Calculated properties

RbLi2PS4 in I-42m / r2SCAN+rVV10 / formation energy per atom -1.12 eV/atom
Dy2Ni2Tl in Cmmm / r2SCAN meta-GGA / formation energy per atom -0.50 eV/atom
CaCu5-type ThNi5 / r2SCAN meta-GGA / formation energy per atom -0.36 eV/atom; vs lab value: formation enthalpy = -209 kJ/mol (give or take 0.02, by direct synthesis calorimetry)
K2U7O22 in Pbam / r2SCAN meta-GGA / formation energy per atom -3.17 eV/atom
AgZn2AlSe4 in I-42m / HSE06 hybrid DFT / formation energy per atom -0.81 eV/atom
Tm3Mg2Pd3 in P6_3/mcm / r2SCAN meta-GGA / formation energy per atom -0.77 eV/atom
Ca2MoO5 in C2 / r2SCAN meta-GGA / formation energy per atom -2.80 eV/atom
Dy3Au3Sb4 in I-43d / r2SCAN meta-GGA / formation energy per atom -0.94 eV/atom
Ag2HgGeSe2S2 in C2 / r2SCAN+rVV10 / formation energy per atom -0.25 eV/atom
RbC4O4N3H2 in P-1 / r2SCAN meta-GGA / formation energy per atom -0.67 eV/atom
MgZrMo3O12 in Pna2_1 / HSE06 hybrid DFT / formation energy per atom -2.39 eV/atom
LaMg2 in P-62m / r2SCAN+rVV10 / formation energy per atom -0.07 eV/atom
LuInO3 in P6_3cm / r2SCANh / formation energy per atom -2.84 eV/atom
Sc3Cu2Ga in P4/mmm / r2SCAN meta-GGA / formation energy per atom -0.41 eV/atom
OsIn3 in P42/mnm / r2SCAN+rVV10 / formation energy per atom -0.05 eV/atom
TlCu(SO4)(OH) in P2_1/m / r2SCAN+U+rVV10 / formation energy per atom -1.29 eV/atom